* Ti5Pb (space group Cmmm), (001)-plane biaxial strain: +0.5%: EAM (force field) (remark: doubtful: it relaxed to a cell whose proportions differ from the given one's by over 8%) volume 20.8 Å³ per atom
* PbHgSn2SeS3 (space group Cm): DFT-PBEsol volume 24.3 Å³ per atom
* HfCr2N (space group Cmmm): DFT-PBEsol volume 12.0 Å³ per atom
* Hf2MnCdC (space group P4/mmm): DFT-r2SCAN (remark: doubtful: a missing or small moment may come from starting with too little spin, or none) volume 15.7 Å³ per atom
* CuSiBiS (space group R3m): LAK volume 24.7 Å³ per atom
* PdAu3Ga6 (space group P3m1), external pressure of 12 GPa: PET-OMAD-S (machine-learned potential) volume 16.4 Å³ per atom
* ZrPo (space group P63/mmc), uniaxial [1-100] strain of +0.5%: MS1 volume 25.5 Å³ per atom; vs expt.: unstrained ZrPo (P63/mmc): volume 24.30 Å³/atom (diffraction)
* RbRaF6 (space group Pm-3): PET-MAD-S 1.6 (machine-learned potential) volume 15.6 Å³ per atom